Computed values

r2SCAN gives AlTa3C4 (C2/m, #12) a mean Al-site bond distance (CN = 6) of 2.180 Å.
LDA predicts that CaPb3 (Pm-3m) (-1% biaxial strain in the (001) plane) (remark: doubtful) has an electronic DOS in a window of about ±0.2 eV centered on the Fermi energy of 0.456 states/eV per atom and an avg. Fermi velocity v_F of 4.949 10⁵ m/s.
r2SCAN gives wurtzite-kesterite copper zinc silicon sulfide ((001) biaxial strain, ε = -1.5%) an average volume per atom of 17.6 Å3/atom. As measured, unstrained Cu2ZnSiS4 (Pmn21) has a volume of 18.26 Å³/atom (296 K, diffraction).
r2SCAN+D3(BJ) predicts that Hf2S3Te (C2/m, #12) ([010] axis strained uniaxially by +2%) has a unit-cell parameter a of 25.10 Å, a b of 3.779 Å, a c-axis lattice parameter of 6.367 Å, a density of 6.508 g cm⁻³, a mean nearest-neighbour distance of 2.583 Å and a shortest Hf–X distance (X in the first shell) of 2.519 Å.
r2SCAN+D3(BJ) predicts that Ga2SeS (R3m, #160) (+2% (0001) biaxial strain, out-of-plane dimension fixed) has a mean nearest-neighbour distance of 2.412 Å, a shortest S–X distance (X in the first shell) of 2.379 Å and a longest S–neighbour distance in the first coordination sphere of 2.379 Å.
rVV10 predicts that CH7P7O4 (Pc) (at 1.5 GPa) (remark: doubtful) has a m_e* of 2.45 m_0.
M06-HF gives CH4N2O (Pnma, #62) a calculated minimum direct band gap of 12.45 eV.
PET-OMAD-S+D3(BJ) (machine-learned potential) gives AlPSnS (P3m1, #156) (remark: without LO-TO splitting) an ω_max(Γ) of 406 cm^-1.
PBEsol predicts that TiRuCoCu (Pmmm) has an average volume per atom of 12.4 Å3/atom.
MS1 predicts that Ti3S3Se2Te (P3m1, #156) (remark: doubtful: it includes the strain energy of another functional's geometry) has a formation enthalpy of -1.20 eV atom⁻¹.
r2SCAN gives Co3NiCu2 (P4mm, #99) an average volume per atom of 11.0 Å3/atom.
PBEsol gives GdHgAsO (P4/nmm, #129) a highest spin magnetic moment among all atomic sites of 6.757 μB.